Ba3TiFe2O9 (P-3m1, #164), neutral vacancy on the Fe sublattice (V_Fe), 30 atoms/cell by PBE0 (remark: doubtful) -> theoretical widest gap near the Fermi level 0.397 eV, theoretical gap between filled and empty levels 0.000 eV
scheelite-type yttrium orthovanadate (I41/a, #88), Pt substituting for vanadium (Pt_V), substituted fraction x = 1/4 by HSE06 (remark: doubtful) -> theoretical widest gap near the Fermi level 1.344 eV [measured: undoped YVO4 (I41/amd): optical gap 4.0 eV (absorption edge, approximate)]
hexagonal delafossite ScCuO2, Ir substituting for Cu (Ir_Cu), substituted fraction x = 1/8 by DD-r²SCANH (remark: doubtful) -> theoretical widest gap near the Fermi level 2.129 eV [measured: undoped ScCuO2 (phase not stated): optical gap 3.3 eV]
In2Al5P4As3 (R3m), neutral P-on-Al antisite (site 1 of 5), 42-atom cell by HSE06 -> theoretical widest gap near the Fermi level 0.722 eV, theoretical gap between filled and empty levels 0.722 eV
Cs4SSe (R-3m) by MS-B86bl -> theoretical widest gap near the Fermi level 2.595 eV, theoretical gap between filled and empty levels 2.595 eV
FrCuCl3 (C2/c, #15) by HSE06 (remark: doubtful) -> theoretical widest gap near the Fermi level 2.824 eV
scheelite-type potassium perrhenate, neutral O self-interstitial (O_i), 24 atoms/cell by r²SCAN+rVV10 -> theoretical widest gap near the Fermi level 3.225 eV, theoretical gap between filled and empty levels 3.225 eV
ordered Cd0.875Zn0.125S (Amm2, #38), Se substituting for S (Se_S) (site 1 of 6), substituted fraction x = 1/16 by HSE06 -> theoretical widest gap near the Fermi level 2.121 eV, theoretical gap between filled and empty levels 2.121 eV
Mg2PN3 (Cmc21, #36) by r²SCAN50 -> theoretical widest gap near the Fermi level 8.091 eV, theoretical gap between filled and empty levels 8.091 eV [measured: optical gap 5.0 eV (at an unstated temperature, by diffuse reflectance spectroscopy)]
ordered Si0.5Ge0.4Sn0.1 (C2, #5) by WC -> theoretical widest gap near the Fermi level 0.341 eV, theoretical gap between filled and empty levels 0.341 eV
Sr4AuN2I (R-3m, #166), neutral Au-on-I antisite defect (Au_I), 32 atoms/cell by PBEsol -> theoretical widest gap near the Fermi level 0.722 eV, theoretical gap between filled and empty levels 0.722 eV
Ga7Te10 (R32, #155), Ge substituting for Te (Ge_Te) (site 1 of 5), substituted fraction x = 1/20 by GW (G0W0@PBE) -> theoretical widest gap near the Fermi level 0.914 eV